Simulation summary

1. RbAuZnS2 (Cmme): HSE06 hybrid DFT calculated widest DOS gap near the Fermi level EF 2.737 eV, calculated energy of the lowest unoccupied state relative to the highest occupied state 2.737 eV
2. Ga2LaPdPt (#129), (100) facet, t_film = 4.3 Å: r²SCAN+SOC (remark: doubtful: it includes the strain energy of another functional's geometry) surface formation energy 1.2 J/m2
3. GePtSn (#216), Bi_Ge, 1 out of 8: r2SCAN meta-GGA a 6.326 Å, average nearest-neighbor distance at the 4-coordinate dopant site 2.843 Å, ΔV_atom/V_atom 2.946 %
4. HfTiS2Se2 (C2/m): rVV10 lowest optical-branch frequency at the BZ center (negative for an imaginary mode) -103.6 cm-1
5. Al3GaMg2Te8 (#5): r2SCAN meta-GGA directional harmonic mean hole mass ⟨1/mh*⟩⁻¹ 0.748 m_0, E_mix (ref. MgGa2Te4 and MgAl2Te4, both I-4) 0.808 meV per atom
6. GaPbIO6 (P312), (11-20) surface, 7.8 Å film: HSE06 hybrid DFT calculated band gap 3.5 eV
7. ZrIr3B4 (P63/m), C substituting for B (6-fold site), 1 in 16: DFT (PBEsol) electronic density of states near the Fermi level (within about 0.4 eV) 0.281 states/eV per atom
8. CdHg2SSe2 (#36): DFT (PBEsol) lowest optical-branch frequency at the BZ center (negative for an imaginary mode) 22.45 cm-1
9. Ba3O9Sc2Zr (#164): DFT-LDA electronic density of states near the Fermi level (within about 0.4 eV) 0.813 states/eV per atom
10. Cs2InBiI6 (R-3), (10-10) surface, 7.7 Å film: DFT (PBEsol) VBM depth below vacuum 5.4 eV
11. As2Cu2U (#164), neutral As_Cu, relative to the pure elements, supercell of 30 atoms: SevenNet-0 (machine-learned potential) E_form 0.4 eV
12. MoNbSe3Te (#31), 2D slab, 3-layer: vdW-DF-cx electronic density of states near the Fermi level (within about 0.2 eV) 0.807 states/eV per atom
13. NaS3Tl (#8), neutral Vac_Tl, relative to the pure elements, supercell of 30 atoms: DFT-LDA E_form 1.4 eV
14. perovskite FeO3Sr: DFT-LDA net magnetization 0.7 Bohr magnetons per atom; vs expt.: saturation moment per atom 0.7 μB (in a saturating field, 4 K, pulsed-field magnetization along [111])
15. orthorhombic N2SiZn, Sb_N (site 2 of 2), 1 out of 16: RS-DDH calculated widest DOS gap near the Fermi level EF 3.061 eV, calculated energy of the lowest unoccupied state relative to the highest occupied state 3.061 eV
16. In2LaRh (#63), Ru_Rh, 1 out of 8: DFT (PBEsol) energy of substitution 0.9 eV
17. WMo5N6 (R32), neutral W vacancy, 48-atom cell: r2SCAN meta-GGA electronic density of states near the Fermi level (within about 0.4 eV) 0.488 states/eV per atom
18. Au3Zr (#59): r2SCAN meta-GGA V/N 18 Å³ per atom
19. Co2Ge3Si (#224): r2SCAN meta-GGA E_f -0.1 eV per atom
20. AsIn2Sb (#26), (110) facet, t_film = 3.9 Å: HSE06 hybrid DFT (remark: doubtful: it includes the strain energy of another functional's geometry) surface formation energy 0.3 J/m2
21. AlH6K2Li (#225), Ba_K, 1 out of 8: r2SCAN meta-GGA (remark: doubtful) energy of substitution 0.3 eV
22. Br2CdO2Sn2 (#12): DFT-LDA V/N 21 Å³ per atom
23. Sc4AuGa3 (P4/mmm), neutral Au-on-Ga antisite (site 2 of 2), 32-atom cell: WC electronic density of states near the Fermi level (within about 0.4 eV) 0.677 states/eV per atom
24. Rb3LuF6 (C2/m), O substituting for F (3-fold site), 1 in 18: r²SCAN+D3(BJ)-ATM energy of substitution 4.1 eV